HgBeTe₂ (Pmc2₁) was studied in r2SCAN+rVV10, where its heat of formation equals -0.3 eV atom⁻¹.

Within r2SCAN, Y₂Mg₇ (R-3m) is found to have a heat of formation of 0.0 eV atom⁻¹.

Within r2SCAN+rVV10, C₁₄H₁₈N₂OS (P-1) is found to have a heat of formation of -0.1 eV atom⁻¹.

Dy₃SnC (Pm-3m) was studied in r2SCAN, where its heat of formation equals -0.8 eV atom⁻¹.

La₃RuZn (P-1) was studied in r2SCAN, where its heat of formation equals -0.3 eV atom⁻¹.

D024 ZrPd₃ was studied in r2SCAN, where its heat of formation equals -0.8 eV atom⁻¹. Experimentally, it has a formation enthalpy of -338 kJ/mol.

Within r2SCAN+rVV10, Pu₂Br₂Cl₃ (C2/m) is found to have a heat of formation of -2.3 eV atom⁻¹.

Within r2SCAN+rVV10, IrSI (Pmmn) is found to have a heat of formation of -0.3 eV atom⁻¹.